RbCa2Mo2O8(OH)·H2O [Cm, No. 8] by HSE06 → calculated energy gap 6.03 eV
beryllium aluminate [Fd-3m, No. 227] by DD-RSH-CAM → calculated energy gap 10.70 eV; vs measured: BeAl2O4 (Pnma): band gap = 9.0 eV (approximate value)
Nb7ReB8O32 [I-42m, No. 121] by r²SCANh → calculated energy gap 1.67 eV
Ga5(As4O13)(AsO4)3 [P3] by HSE06 → calculated energy gap 4.47 eV
LuBiO4 [Pbcm, No. 57] by HSE06+D3 → calculated energy gap 2.41 eV
Sr3SnO [P63/mmc, No. 194] by HSE06 → calculated energy gap 0.66 eV
hafnon (hafnium silicate), start: r²SCAN by GW (G₀W₀@r²SCAN) → calculated energy gap 8.22 eV; vs measured: HfSiO4 (amorphous): band gap = 6.0 eV
cubic praseodymium(III) oxide by r2SCAN (remark: 4f levels left out) → calculated energy gap 4.07 eV; vs measured: Pr2O3 (phase not stated): band gap = 3.8 eV
PdHf18Sn5O48 [C2, No. 5] by B3LYP → calculated energy gap 3.74 eV
BeHgSi2As4 [I-4, No. 82] by HSE06 → calculated energy gap 1.69 eV
MgRu2OsSi4 [P-1, No. 2] by HSE06 → calculated energy gap 0.71 eV
Gd3LuTi4O14 [C2] by HSE06 → calculated energy gap 4.50 eV
Ag2ScS2Cl [P-3m1, No. 164] by HSE06 → calculated energy gap 1.59 eV
lead bromide [P-3m1, No. 164] by HSE06+D3 → calculated energy gap 3.12 eV; vs measured: PbBr2 (Pnma): band gap = 4.1 eV (8 K, two-photon excitation spectroscopy)
Ta3Ga2B4 [Immm, No. 71] by r2SCAN → calculated energy gap 0.00 eV
FeSi-type ruthenium monosilicide by HSE06 → calculated energy gap 0.75 eV; vs measured: band gap = 0.31 eV (activated resistivity)
ordered In0.25Ga0.5Al0.25Sb0.125As0.875 [Pm, No. 6] by G0W0 with spin-orbit coupling → calculated energy gap 1.21 eV
LiBiMgMoO6 [Pnma] by r2SCAN → calculated energy gap 3.60 eV
CsTaMoSe2S2 [Pmm2, No. 25] by HSE06 → calculated energy gap 1.74 eV
niobium oxyphosphate [P4/n, No. 85] by r2SCAN → calculated energy gap 3.82 eV
AlSi12C12NH [P-3m1, No. 164] by HSE06 → calculated energy gap 0.89 eV
CuAl2O3(OH) [P21/m, No. 11] by HSE06 → calculated energy gap 4.06 eV
Y(O2)(OH)·3H2O [P21/m, No. 11] by HSE06 → calculated energy gap 5.84 eV
TbLuBr3 [Pbam, No. 55] by r²SCAN+rVV10 (remark: 4f levels left out) → calculated energy gap 0.91 eV
RhPdAuIn2 [P2/m, No. 10] by HSE06 → calculated energy gap 0.00 eV
Be4PoSe3 [I-42m, No. 121] by HSE06 → calculated energy gap 2.65 eV
K2Ba2Zr2Nb10O17F2 [I4/mmm, No. 139] by r2SCAN → calculated energy gap 0.00 eV
CaIn2O4 [P4122] by HSE06 → calculated energy gap 3.14 eV; vs measured: CaIn2O4 (orthorhombic, Pnma): band gap = 3.88 eV (powder, diffuse reflectance)
lanthanum orthotellurate [P212121, No. 19] by HSE06 → calculated energy gap 5.01 eV; vs measured: band gap = 4.3 eV (powder, diffuse reflectance)
Mg2Ti3N2 [R-3m] by r2SCAN → calculated energy gap 0.00 eV
MgTi36InSi16N18 [P-6m2, No. 187] by r2SCAN → calculated energy gap 0.00 eV
HgMnAs4O12 [P-31m, No. 162] by r²SCAN+U → calculated energy gap 1.51 eV